DFT results

compound; symmetry; experiment; theory; volume per atom [Å³ per atom]
CsF4H5I2O6; P21/c; volume = 13.66 Å³/atom (296 K, diffraction); r²SCAN; 13.8
barium silver hafnium fluoride (BaAg2HfF8); P2/m; -; r²SCAN; 16.2
GdI3·9H2O; Pmmn; volume = 13.04 Å³/atom (diffraction); r²SCAN+rVV10; 12.6
Ti2Pt2In; P4/mbm; -; r²SCAN; 17.1